DFT results

tetragonal ordered Ga0.5Al0.5Bi in P-4m2 by B3LYP → calculated energy band gap 0.48 eV
tetragonal Nd2ZnTiO6 in P4/mmm, at 10 GPa by PBEsol → calculated energy band gap 0.00 eV
tetragonal CaPbHf2O6 in P4/mmm, on the lattice of CaPbTi2O6 by PBE → calculated energy band gap 3.24 eV
Sc2ZrAs2Se2 in Pmmm, +3% biaxial strain in the (010) plane by LDA → calculated energy band gap 0.00 eV
trigonal HfSiC2 in P3m1 by rev-vdW-DF2 → calculated energy band gap 0.96 eV
Mo2GaC MAX phase, -1.6% uniaxial strain along [1-100] by PBEsol → calculated energy band gap 0.00 eV [experimental value: unstrained Mo2GaC (P63/mmc): band gap = 0 eV (a metal, no gap)]
hexagonal Rb3Sb by PBEsol (remark: doubtful: the gap is so narrow that the bands may be crossed or inverted) → calculated energy band gap 0.10 eV [experimental value: Rb3Sb (β, Fm-3m): band gap = 1.0 eV]
rhombohedral PbLaTi2O6 in R32, on the lattice of PbLaFe2O6 by PBE → calculated energy band gap 0.00 eV
orthorhombic ordered Ta1.5Nb0.5O5 in Amm2, +1% uniaxial strain along [100] by PBEsol → calculated energy band gap 2.65 eV
cubic Cd3In in Pm-3m by r2SCAN → calculated energy band gap 0.00 eV
CdZnCl4 in C2/m by HSE06@PBE → calculated energy band gap 4.97 eV
3R-GaSe, +2% biaxial strain in the (0001) plane, other dimensions held by LDA → calculated energy band gap 0.38 eV [experimental value: unstrained GaSe (R3m): band gap = 2.01 eV (295 K, photoluminescence peak)]